Calculated properties

At the HSEsol level, AlSi2ON3 (space group P63/m) shows a volume of 10.6 Å³/atom.

According to r2SCAN, ordered Ta0.5Nb0.5Zn2Ga (space group #123) has a volume of 14.9 Å³/atom.

At the rev-vdW-DF2 level, TaS2 (space group R3m) shows a volume of 19.1 Å³/atom. When TaS2 (Fmm2) is measured, the volume is 35.06 Å³/atom (diffraction).

At the r2SCAN level, BaLaC4 (space group #141) shows a volume of 19.6 Å³/atom.